First-principles data

* F9 Hg1 K3 Zn2 (P-3m1): DFT-r2SCAN electron effective mass 0.54 electron masses
* RuO(PO4) (C2/c): DFT-r2SCAN electron effective mass 1.70 electron masses
* Ca2 Mn1 Nb1 O6 (P2_1/m): r²SCAN+U electron effective mass 1.80 electron masses
* Mg1 Ni1 O3 (Pnma): r²SCAN+U electron effective mass 1.00 electron masses
* Ba2PoF2 (I4/mmm): r²SCAN+rVV10 electron effective mass 0.67 electron masses
* Na6SeO6 (R-3): DFT-r2SCAN electron effective mass 0.43 electron masses
* BaAg2Pa2S7 (I4/mmm): r²SCAN+rVV10 electron effective mass 6.50 electron masses
* Ca1 O8 Sr2 V2 (R-3m): DFT-r2SCAN electron effective mass 2.60 electron masses
* As1 Ca3 O6 (Cmc2_1): DFT-r2SCAN electron effective mass 3.00 electron masses
* Ce1 O6 Pu2 (P-3m1): DFT-r2SCAN electron effective mass 5.70 electron masses
* Ag1 Ge1 La1 Te3 (P2_1/m): r²SCAN+rVV10 electron effective mass 0.51 electron masses
* C2 K1 O6 V1 (P-1): r²SCAN+U electron effective mass 5.80 electron masses
* B1 Ba1 Bi1 Se4 (P2_1/m): r²SCAN+rVV10 electron effective mass 0.55 electron masses
* Au1 Fr1 S3 Si1 (C2/m): r²SCAN+rVV10 electron effective mass 0.50 electron masses
* Br1 I5 K6 (C2/m): r²SCAN+rVV10 electron effective mass 0.35 electron masses
* Ba1 O8 P2 Te1 (R32): DFT-r2SCAN electron effective mass 3.80 electron masses
* monoclinic germanium arsenide (C2/m): r²SCAN+rVV10 electron effective mass 0.16 electron masses; vs measured: electron mass = 0.18 m_e (single crystal, light holes, 120 K, time-resolved ARPES)
* K1 O4 Sb2 Tl1 (C2): DFT-r2SCAN electron effective mass 0.67 electron masses
* Br3 H4 N1 Zn1 (P1): r²SCAN+rVV10 electron effective mass 0.40 electron masses
* Na2MgInF7 (Pnma): DFT-r2SCAN electron effective mass 0.63 electron masses
* (H3O)2C2O2N8 (C2/m): r²SCAN+rVV10 electron effective mass 2.40 electron masses
* C9H6DyN3O7 (P-1): r²SCAN+rVV10 electron effective mass 5.90 electron masses
* α-magnesium hydride: DFT-r2SCAN electron effective mass 0.51 electron masses
* Cr1 Gd1 O6 Ru1 (Cc): r²SCAN+U electron effective mass 21.00 electron masses
* B2 KCl (Pm-3m): r²SCAN+rVV10 electron effective mass 0.41 electron masses; vs measured: KCl (Fm-3m): electron mass = 0.922 m_e (polaron mass, cyclotron resonance)
* Rb3Ac2PuS6 (C2/m): r²SCAN+rVV10 electron effective mass 47.00 electron masses
* Cl7 Cu2 Sn2 (C2/m): r²SCAN+rVV10 electron effective mass 13.00 electron masses
* As1 Au2 Ba4 P1 (P2/m): r²SCAN+rVV10 electron effective mass 0.36 electron masses
* SrCaAg2F6 (P21/c): DFT-r2SCAN electron effective mass 0.56 electron masses
* C10H11N3O2 (P-1): r²SCAN+rVV10 electron effective mass 12.00 electron masses
* Na2Ca3PaTe6 (C2/m): r²SCAN+rVV10 electron effective mass 11.00 electron masses
* Ga2S3 (gallium(III) sulfide) (Cm): r²SCAN+rVV10 electron effective mass 0.38 electron masses